Simulation summary

r2SCAN predicts that C2HfU in No. 141 has a magnetic moment of 0.00 μB/atom.
PBE gives AgRbZn in No. 129 a density of 4.40 g/cm³, an energy above competing phases of 70 meV/atom, a cohesive energy of 1.43 eV/atom and a states at Fermi level of 0.45 per eV per atom.
r2SCAN gives HHf2Ir3Zr3 in No. 63 a formation energy of -0.81 eV/atom.
r2SCAN+rVV10 predicts that O4SSn in No. 5 has a magnetic moment of 0.00 μB/atom.
r2SCAN predicts that CsPbClF2 in I4mm has an electronic permittivity of 3.11.
HSE06 predicts that beta-As2Te3 in R-3m has a computed least direct gap of 0.41 eV. Experiment gives As2Te3 (alpha, monoclinic, C2/m) a band gap of 0.46 eV.
r2SCAN gives CsB(OH)4·2H2O in No. 18 (no spin) a volume of 9.7 Å³/atom.
HSE06 gives F2INaO2 in No. 63 a computed band gap of 5.95 eV.
HSE06 predicts that AgNd3Se7Si in No. 173 (remark: 4f levels left out) has a computed least direct gap of 2.38 eV.
r2SCAN predicts that C2FeHf in No. 38 has a formation energy of -0.15 eV/atom.
r2SCAN predicts that Li2PPt in No. 216 has a phonon-limited resistivity at 300 K along the best direction in r2SCAN of 47.26 μΩ cm, a ratio of the highest to the lowest resistivity by direction in r2SCAN of 1, a phonon-limited resistivity at 77 K by Ziman's formula in r2SCAN of 10.25 μΩ cm, a rise of the phonon-limited resistivity with temperature at 300 K in r2SCAN of 0.349 % per K, a Drude lifetime of the electrons at 300 K in r2SCAN of 2.8 fs and a plasma energy in r2SCAN of 6.09 eV.
r2SCAN+rVV10 gives Na2O7Ti3 in No. 11 a density of 3.49 g/cm³, an energy above competing phases of 15 meV/atom and a cohesive energy of 6.14 eV/atom. Measurements on it find a density of 3.507 g/cm³.